## zinc blende CdTe (space group F$\bar{4}$3m, No. 216), +1.5% uniaxial strain along [001]
GGA-PBEsol results
Poisson's ratio ν$_H$ in the Hill approximation: 0.346
isotropic aggregate V$_P$: 3.220 km s⁻¹
S-wave velocity of the polycrystalline material: 1.561 km s⁻¹
elastic Debye temperature θ$_D$: 160.5 K
observed: unstrained CdTe (zinc blende, F-43m): Debye temperature 163 K (from elastic constants); unstrained CdTe (zincblende, F-43m): Poisson's ratio 0.41, longitudinal speed of sound 3.4 km/s (300 K), transverse speed of sound 1.7 km/s (300 K)

## zinc-blende AlP (space group F-43m)
GGA-PBE results
Poisson's ratio ν$_H$ in the Hill approximation: 0.261
isotropic aggregate V$_P$: 7.952 km s⁻¹
S-wave velocity of the polycrystalline material: 4.525 km s⁻¹
elastic Debye temperature θ$_D$: 544.0 K
observed: Debye temperature 687 K (300 K)

## fcc La (space group Fm$\bar{3}$m, No. 225)
PET-OMAD-S (machine-learned potential) results
Poisson's ratio ν$_H$ in the Hill approximation: 0.472
isotropic aggregate V$_P$: 2.094 km s⁻¹
S-wave velocity of the polycrystalline material: 0.486 km s⁻¹
elastic Debye temperature θ$_D$: 51.11 K
observed: Poisson's ratio 0.28 (fcc, polycrystal, derived from measured elastic moduli), Debye temperature 139 K (β, A1); La (P63/mmc): transverse speed of sound 1.51 km/s; La (hexagonal, P63/mmc): longitudinal speed of sound 2770 m/s, or 2.77 km/s (293 K)

## AlBN$_2$ (space group P3m1, No. 156), -2.25% uniaxial strain along [1-100]
GGA-PBEsol results
Poisson's ratio ν$_H$ in the Hill approximation: 0.265
isotropic aggregate V$_P$: 11.66 km s⁻¹
S-wave velocity of the polycrystalline material: 6.596 km s⁻¹
elastic Debye temperature θ$_D$: 1087 K

## gray tin (Sn)
GGA-PBEsol results
Poisson's ratio ν$_H$ in the Hill approximation: 0.280
H$_V$ (empirical estimate): 3.287 GPa
isotropic aggregate V$_P$: 3.545 km s⁻¹
S-wave velocity of the polycrystalline material: 1.960 km s⁻¹
elastic Debye temperature θ$_D$: 199.2 K
observed: Debye temperature 210 K (gray, calorimetric, low-temperature limit); Sn (I41/amd): Poisson's ratio 0.34 (298 K), Vickers hardness 5 kgf/mm², transverse speed of sound 1670 m/s (298 K, rolled); Sn (white, I41/amd): longitudinal speed of sound 3.3 km/s (298 K)

## rock salt ZrN (space group Fm$\bar{3}$m, No. 225)
GGA-PBEsol results
Poisson's ratio ν$_H$ in the Hill approximation: 0.250
isotropic aggregate V$_P$: 8.104 km s⁻¹
S-wave velocity of the polycrystalline material: 4.681 km s⁻¹
elastic Debye temperature θ$_D$: 679.9 K
observed: Poisson's ratio 0.22 (sound velocity), Debye temperature 515 K (B1, calorimetric, computed per mole of metal atoms only, low-temperature specific heat)

## rock salt RbBr (space group Fm$\bar{3}$m, No. 225)
rSCAN results
Poisson's ratio ν$_H$ in the Hill approximation: 0.279
isotropic aggregate V$_P$: 2.654 km s⁻¹
S-wave velocity of the polycrystalline material: 1.469 km s⁻¹
elastic Debye temperature θ$_D$: 140.9 K
observed: Poisson's ratio 0.301 (rock salt, single crystal, 300 K, Hill average of measured single-crystal constants, ultrasonic pulse), longitudinal speed of sound 2.58 km/s (B1, polycrystal), transverse speed of sound 1.382 km/s (NaCl structure, polycrystal, derived from elastic constants and density, VRH average), Debye temperature 130 K (calorimetric, fit at T near theta/2)

## InAl3Sb4 (space group P-43m)
GGA-PBEsol results
Poisson's ratio ν$_H$ in the Hill approximation: 0.280
H$_V$ (empirical estimate): 3.969 GPa
isotropic aggregate V$_P$: 4.303 km s⁻¹
S-wave velocity of the polycrystalline material: 2.380 km s⁻¹
elastic Debye temperature θ$_D$: 252.6 K

## cubic HgTe (space group F$\bar{4}$3m, No. 216)
PET-OMAD-S (machine-learned potential) results
Poisson's ratio ν$_H$ in the Hill approximation: 0.392
isotropic aggregate V$_P$: 2.502 km s⁻¹
S-wave velocity of the polycrystalline material: 1.056 km s⁻¹
elastic Debye temperature θ$_D$: 109.0 K
observed: Poisson's ratio 0.344 (isotropic average of measured elastic constants), longitudinal speed of sound 2.76 km/s (298 K), Debye temperature 142.8 K (from elastic constants, limit T to 0 K)

## Heusler VFe$_2$Ga
GGA-PBEsol results
Poisson's ratio ν$_H$ in the Hill approximation: 0.272
isotropic aggregate V$_P$: 7.045 km s⁻¹
S-wave velocity of the polycrystalline material: 3.941 km s⁻¹
elastic Debye temperature θ$_D$: 583.0 K

## CdSe (space group Fm-3m)
GGA-PBEsol results
Poisson's ratio ν$_H$ in the Hill approximation: 0.313
isotropic aggregate V$_P$: 3.975 km s⁻¹
S-wave velocity of the polycrystalline material: 2.074 km s⁻¹
elastic Debye temperature θ$_D$: 244.9 K
observed: CdSe (P63mc): Poisson's ratio 0.38 (polycrystal, 295 K, from pulse-echo speeds of sound), longitudinal speed of sound 3.68 km/s (polycrystal, 295 K, ultrasonic pulse-echo), transverse speed of sound 1.59 km/s, Debye temperature 181 K

## Be$_5$Pt (space group F$\bar{4}$3m, No. 216)
LDA results
Poisson's ratio ν$_H$ in the Hill approximation: 0.138
isotropic aggregate V$_P$: 7.337 km s⁻¹
S-wave velocity of the polycrystalline material: 4.755 km s⁻¹
elastic Debye temperature θ$_D$: 759.8 K

## rock-salt HfC (space group Fm-3m)
GGA-PBEsol results
Poisson's ratio ν$_H$ in the Hill approximation: 0.197
isotropic aggregate V$_P$: 6.298 km s⁻¹
S-wave velocity of the polycrystalline material: 3.869 km s⁻¹
elastic Debye temperature θ$_D$: 551.6 K
observed: Poisson's ratio 0.17 (298 K, approximate value), Debye temperature 553 K (from elastic constants, per gram-atom of alloy)

## NaCl-type KI
GGA-PBE results
Poisson's ratio ν$_H$ in the Hill approximation: 0.276
isotropic aggregate V$_P$: 2.498 km s⁻¹
S-wave velocity of the polycrystalline material: 1.389 km s⁻¹
elastic Debye temperature θ$_D$: 128.7 K
observed: Poisson's ratio 0.29 (isotropic average of measured elastic constants), longitudinal speed of sound 2.57 km/s (298 K), transverse speed of sound 1.371 km/s (NaCl structure, polycrystal, derived from elastic constants and density, VRH average), Debye temperature 131 K (calorimetric, limit T to 0 K)

## B3 MgTe
GGA-PBEsol results
Poisson's ratio ν$_H$ in the Hill approximation: 0.355
isotropic aggregate V$_P$: 3.708 km s⁻¹
S-wave velocity of the polycrystalline material: 1.756 km s⁻¹
elastic Debye temperature θ$_D$: 182.7 K

## perovskite KZnF3 (space group Pm-3m)
GGA-PBE results
Poisson's ratio ν$_H$ in the Hill approximation: 0.299
isotropic aggregate V$_P$: 5.497 km s⁻¹
S-wave velocity of the polycrystalline material: 2.945 km s⁻¹
elastic Debye temperature θ$_D$: 406.2 K
observed: Poisson's ratio 0.289 (perovskite, 295 K, Hill average of measured single-crystal constants, ultrasonic pulse), longitudinal speed of sound 5.733 km/s (perovskite, 295 K, Hill average of measured single-crystal constants, ultrasonic pulse), transverse speed of sound 3.121 km/s (cubic perovskite, 295 K, isotropic Hill average of measured single-crystal elastic constants, ultrasonic pulse), Debye temperature 437 K (from elastic constants, quoted as experimental)

## half-Heusler HfPdSn (space group F-43m)
GGA-PBEsol results
Poisson's ratio ν$_H$ in the Hill approximation: 0.299
isotropic aggregate V$_P$: 4.543 km s⁻¹
S-wave velocity of the polycrystalline material: 2.431 km s⁻¹
elastic Debye temperature θ$_D$: 294.8 K

## rock-salt BaS (space group Fm-3m), at 6 GPa
GGA-PBEsol results
Poisson's ratio ν$_H$ in the Hill approximation: 0.316
isotropic aggregate V$_P$: 4.793 km s⁻¹
S-wave velocity of the polycrystalline material: 2.484 km s⁻¹
elastic Debye temperature θ$_D$: 270.2 K

## cubic BAs
GGA-PBE results
Poisson's ratio ν$_H$ in the Hill approximation: 0.140
H$_V$ (empirical estimate): 18.86 GPa
isotropic aggregate V$_P$: 7.653 km s⁻¹
S-wave velocity of the polycrystalline material: 4.951 km s⁻¹
elastic Debye temperature θ$_D$: 671.6 K
observed: Poisson's ratio 0.22 (cubic), Knoop hardness 1900 kgf/mm², or 18.63 GPa (sphalerite), Debye temperature 800 K (zincblende)

## OsAl (space group Pm$\bar{3}$m, No. 221)
GGA-PBEsol results
Poisson's ratio ν$_H$ in the Hill approximation: 0.283
isotropic aggregate V$_P$: 5.654 km s⁻¹
S-wave velocity of the polycrystalline material: 3.112 km s⁻¹
elastic Debye temperature θ$_D$: 434.4 K

## zinc blende GaP (space group F$\bar{4}$3m, No. 216), -1.2% biaxial strain in the (001) plane
GGA-PBEsol results
Poisson's ratio ν$_H$ in the Hill approximation: 0.253
isotropic aggregate V$_P$: 6.192 km s⁻¹
S-wave velocity of the polycrystalline material: 3.560 km s⁻¹
elastic Debye temperature θ$_D$: 434.9 K
observed: unstrained GaP (F-43m): longitudinal speed of sound 6.32 km/s (298 K), transverse speed of sound 3.75 km/s; unstrained GaP (cubic, F-43m): Debye temperature 460 K; unstrained GaP (zincblende, F-43m): Poisson's ratio 0.307

## MgAgSb (space group F-43m), at 6 GPa
GGA-PBEsol results
Poisson's ratio ν$_H$ in the Hill approximation: 0.375
isotropic aggregate V$_P$: 4.396 km s⁻¹
S-wave velocity of the polycrystalline material: 1.967 km s⁻¹
elastic Debye temperature θ$_D$: 239.7 K
Fermi velocity averaged over the Fermi surface: 7.606 10⁵ m/s
observed: MgAgSb (I-4c2) at ambient pressure: longitudinal speed of sound 3.36 km/s, transverse speed of sound 1.715 km/s

## AlSb (space group F-43m)
GGA-PBEsol results
Poisson's ratio ν$_H$ in the Hill approximation: 0.270
H$_V$ (empirical estimate): 4.404 GPa
isotropic aggregate V$_P$: 4.675 km s⁻¹
S-wave velocity of the polycrystalline material: 2.624 km s⁻¹
elastic Debye temperature θ$_D$: 282.5 K
observed: Poisson's ratio 0.26 (polycrystal, 298 K), Knoop hardness 4 GPa, longitudinal speed of sound 4.91 km/s, transverse speed of sound 2.84 km/s, Debye temperature 292 K (zincblende, 300 K)

## rock salt RbCl (space group Fm$\bar{3}$m, No. 225), at 1 GPa
GGA-PBEsol results
Poisson's ratio ν$_H$ in the Hill approximation: 0.316
isotropic aggregate V$_P$: 3.337 km s⁻¹
S-wave velocity of the polycrystalline material: 1.732 km s⁻¹
elastic Debye temperature θ$_D$: 179.7 K
observed: RbCl (Fm-3m) at ambient pressure: Poisson's ratio 0.3 (polycrystal, 298 K), Debye temperature 162 K (from elastic constants); RbCl (rock salt, Fm-3m) at ambient pressure: longitudinal speed of sound 3.094 km/s (300 K, Hill average from single-crystal stiffnesses, ultrasonic pulse), transverse speed of sound 1.65 km/s (300 K, Hill average of single-crystal elastic constants, resonance)

## zinc blende BeSe
PET-OMAD-S (machine-learned potential) results
Poisson's ratio ν$_H$ in the Hill approximation: 0.224
isotropic aggregate V$_P$: 5.769 km s⁻¹
S-wave velocity of the polycrystalline material: 3.441 km s⁻¹
elastic Debye temperature θ$_D$: 442.0 K

## antifluorite Li$_2$S
LDA results
Poisson's ratio ν$_H$ in the Hill approximation: 0.188
isotropic aggregate V$_P$: 7.317 km s⁻¹
S-wave velocity of the polycrystalline material: 4.534 km s⁻¹
elastic Debye temperature θ$_D$: 612.0 K

## γ-CuI (space group F$\bar{4}$3m, No. 216)
GGA-PBEsol results
Poisson's ratio ν$_H$ in the Hill approximation: 0.349
isotropic aggregate V$_P$: 3.440 km s⁻¹
S-wave velocity of the polycrystalline material: 1.658 km s⁻¹
elastic Debye temperature θ$_D$: 186.8 K
observed: longitudinal speed of sound 2.797 km/s (zincblende, single crystal, 300 K, Hill average of single-crystal constants, ultrasonic pulse), Debye temperature 181 K (zincblende)

## Ca$_3$GeAs (space group Pm$\bar{3}$m, No. 221)
GGA-PBEsol results
Poisson's ratio ν$_H$ in the Hill approximation: 0.258
isotropic aggregate V$_P$: 4.708 km s⁻¹
S-wave velocity of the polycrystalline material: 2.691 km s⁻¹
elastic Debye temperature θ$_D$: 280.6 K

## LiAlGe (space group F-43m)
GGA-PBEsol results
Poisson's ratio ν$_H$ in the Hill approximation: 0.163
isotropic aggregate V$_P$: 6.225 km s⁻¹
S-wave velocity of the polycrystalline material: 3.951 km s⁻¹
elastic Debye temperature θ$_D$: 497.3 K

## LuN (space group Fm-3m)
GGA-PBEsol results
Poisson's ratio ν$_H$ in the Hill approximation: 0.176
isotropic aggregate V$_P$: 5.689 km s⁻¹
S-wave velocity of the polycrystalline material: 3.567 km s⁻¹
elastic Debye temperature θ$_D$: 496.6 K

## rock salt TlI
GGA-PBE results
Poisson's ratio ν$_H$ in the Hill approximation: 0.309
isotropic aggregate V$_P$: 1.881 km s⁻¹
S-wave velocity of the polycrystalline material: 0.988 km s⁻¹
elastic Debye temperature θ$_D$: 92.38 K
observed: TlI (Cmcm): Debye temperature 103 K (polycrystal, calorimetric, specific heat at 1.7-20 K)

## LiH (space group Fm-3m), at 10 GPa
LDA results
Poisson's ratio ν$_H$ in the Hill approximation: 0.139
isotropic aggregate V$_P$: 12.42 km s⁻¹
S-wave velocity of the polycrystalline material: 8.048 km s⁻¹
elastic Debye temperature θ$_D$: 1428 K
observed: LiH (Fm-3m) at ambient pressure: Poisson's ratio 0.086 (polycrystal, 298 K, 6Li isotope, ultrasound), longitudinal speed of sound 10.67 km/s (polycrystal, 298 K, 6Li isotope, ultrasound), transverse speed of sound 6.75 km/s (polycrystal, 298 K, 7Li isotope, ultrasound), Debye temperature 936 K (0 to 298 K, calorimetric, average over temperature range)